First-principles data

formula, symmetry, case, method, remark, result, expt.
SnCu4Mg, #216, -, PBE, doubtful, DOS within ~0.2 eV of E_F 0.150 states/eV per atom, -
MoZr4N5, #166, -, PBEsol, doubtful, DOS within ~0.2 eV of E_F 0.457 states/eV per atom, -
PtNi, #166, +1.2% uniaxial strain along [0001], PBEsol, -, DOS within ~0.2 eV of E_F 1.483 states/eV per atom; average v_F 3.350 10⁵ m/s; spin polarization P close to the Fermi level -66.12 %; largest local magnetic moment (spin contribution) 0.783 μ_B; energy difference ΔE with respect to the unstrained lattice 1.991 meV per atom; tension-positive uniaxial stress 3.988 GPa, "unstrained Ni0.5Pt0.5 (alloy, Fm-3m): ordered moment 0.28 μB (for Ni, magnetic diffuse neutron scattering)"
InPdK, #216, at 4.5 GPa, LDA, -, DOS within ~0.2 eV of E_F 0.497 states/eV per atom, -